Within TPSS, delafossite ScCuO$_{2}$ (R$\bar{3}$m) (biaxially strained by +1.5% in the (0001) plane) is found to have a calculated direct gap E$_{g}$,dir of 2.338 eV. As measured, unstrained ScCuO2 (3-layer polytype, R-3m) has an optical gap of 3.88 eV (powder, UV-vis absorption spectra).
Within GW (G0W0@PBE), β-magnesium silicide (+1.6% axial strain in the [111] direction) is found to have a calculated direct gap E$_{g}$,dir of 2.246 eV. Experiment gives unstrained Mg2Si (antifluorite, Fm-3m) a smallest direct gap of 2.27 eV (E0 transition at k = 0, tentative assignment, electroreflectance).
Au$_{2}$ZnSiSe$_{4}$ (Pmn2$_{1}$) was studied in HSE, where its calculated direct gap E$_{g}$,dir equals 1.899 eV.
Within OFR2, MgZnO$_{2}$ (C2/m) is found to have a calculated direct gap E$_{g}$,dir of 2.271 eV. In the lab, MgZnO2 (alloy, P63mc) shows a band gap of 4.5 eV (film).
Within GGA-PBEsol, LuSF (R-3m) (+2.25% shear strain between [0001] and [11-20]) is found to have a calculated direct gap E$_{g}$,dir of 2.990 eV.
Within rVV10, C$_{6}$H$_{12}$N$_{2}$PdS$_{4}$ (P$\bar{1}$) (biaxially strained by -2% in the (100) plane) is found to have a calculated direct gap E$_{g}$,dir of 2.036 eV.
W$_{4}$S$_{3}$Se$_{5}$ (Pm) (biaxially strained by -1.6% in the (001) plane) was studied in HSE06@PBE, where its calculated direct gap E$_{g}$,dir equals 1.631 eV.
Within r2SCANh, Pb$_{2}$CdSTe$_{2}$ (I4/mmm) is found to have a calculated direct gap E$_{g}$,dir of 1.581 eV.
Within GGA-PBEsol, BeHg$_{3}$S$_{4}$ (R3m) (remark: doubtful: the gap is so narrow that the bands may be crossed or inverted) is found to have a calculated direct gap E$_{g}$,dir of 0.020 eV.
magnesium orthotitanate (Imma) was studied in HSE, where its calculated direct gap E$_{g}$,dir equals 5.201 eV.
C$_{3}$H$_{6}$N$_{8}$ (P$\bar{1}$) (at a pressure of 1.5 GPa) was studied in HSE06+D3(BJ), where its calculated direct gap E$_{g}$,dir equals 5.264 eV.
C12H4Cl4S4 (P21/c) (at 4 GPa) was studied in rVV10, where its calculated direct gap E$_{g}$,dir equals 2.096 eV.
Within HSE06@PBE, BeZnTe$_{2}$ (P$\bar{4}$m2) (biaxially strained by +0.75% in the (001) plane) is found to have a calculated direct gap E$_{g}$,dir of 2.740 eV.
GaAl4N5 (I4/m) (-3% uniaxial strain along [100]) was studied in DFT-LDA, where its calculated direct gap E$_{g}$,dir equals 3.784 eV.
MgZn2O3 (I-4m2) was studied in HSE06@PBE, where its calculated direct gap E$_{g}$,dir equals 3.246 eV. In experiments on MgZn2O3 (alloy, P63mc), the band gap is 3.99 eV (film, optical transmission).
Within HSEsol, InAlTe$_{2}$ (Pnma) is found to have a calculated direct gap E$_{g}$,dir of 0.335 eV.
Within r²SCAN, Pb5SnS3Te3 (P3m1) is found to have a calculated direct gap E$_{g}$,dir of 0.642 eV.
Within HSE, Sr2CaGa2As4 (C2/m) (-3.6% biaxial strain in the (001) plane) is found to have a calculated direct gap E$_{g}$,dir of 0.442 eV.
Be$_{4}$Mg$_{2}$SeTe$_{5}$ (Cm) (at a pressure of 3 GPa) was studied in GGA-PBEsol, where its calculated direct gap E$_{g}$,dir equals 1.895 eV.
perovskite cesium cadmium fluoride was studied in evGW0@r2SCAN, where its calculated direct gap E$_{g}$,dir equals 8.098 eV and its median optical excitation energy equals 16.81 eV.
Al$_{4}$N$_{2}$PAs (Pmm2) was studied in HSE06+D3(BJ), where its calculated direct gap E$_{g}$,dir equals 0.512 eV and its median optical excitation energy equals 5.378 eV.
Within HSE06+D3(BJ), C28H24N2O4S4 (P-1) (at 1 GPa) is found to have a calculated direct gap E$_{g}$,dir of 1.828 eV.
Within HSE, Zr$_{2}$SnS$_{6}$ (P$\bar{3}$m1) is found to have a calculated direct gap E$_{g}$,dir of 2.476 eV.
Within HSE12s, PbMgSe$_{2}$ (Pmmn) (+3% [010]/[100] shear strain) is found to have a calculated direct gap E$_{g}$,dir of 1.906 eV.
Within r²SCAN, Ca$_{2}$PbI$_{6}$ (P$\bar{3}$1m) is found to have a calculated direct gap E$_{g}$,dir of 3.732 eV.
n = 2 Ruddlesden–Popper Sr$_{3}$Ti$_{2}$O$_{7}$ (biaxially strained by -1.5% in the (110) plane) was studied in HSE, where its calculated direct gap E$_{g}$,dir equals 3.695 eV.
α-CF4 (C2/c) (at 2 GPa) was studied in rVV10, where its calculated direct gap E$_{g}$,dir equals 9.397 eV.
Within HSE, Ca$_{2}$HgO$_{2}$I$_{2}$ (C2/m) is found to have a calculated direct gap E$_{g}$,dir of 3.702 eV.
Within HSEsol, a two-dimensional structure of zinc chloride (biaxially strained in plane by +1.5%) is found to have a calculated direct gap E$_{g}$,dir of 6.136 eV.
Sn$_{6}$H$_{16}$O$_{4}$P$_{2}$ (P$\bar{1}$) ((100)-plane biaxial strain: +1.5%, cell clamped out of plane) was studied in HSE06+D3, where its calculated direct gap E$_{g}$,dir equals 3.623 eV, its direction-averaged hole mass m$_{h}$ (harmonic mean) equals 1.392 m_e, its strain-induced change in total energy equals 0.355 meV atom⁻¹ and its average in-plane stress (σ$_{xx}$ + σ$_{yy}$)/2 (tensile > 0) equals 0.417 GPa.
Within HSE, InS (Pnnm) (+2.25% shear strain between [010] and [100]) is found to have a calculated direct gap E$_{g}$,dir of 2.457 eV and a median optical excitation energy of 5.058 eV. Measurements on unstrained InS (orthorhombic, Pnnm) find a smallest direct gap of 2.58 eV (single crystal, 10 K, optical absorption).
RbYbS$_{2}$ (P6$_{3}$/mmc) was studied in HSE (remark: 4f levels left out), where its calculated direct gap E$_{g}$,dir equals 4.181 eV.